First-principles data

WMoB in P3m1, No. 156 / PBEsol / volume: 13 Å³ per atom
rock-salt ScAs in Fm-3m, at 10 GPa / PBE / volume: 19 Å³ per atom; vs observed: ScAs (Fm-3m) at ambient pressure: volume 20.39 Å³/atom (diffraction)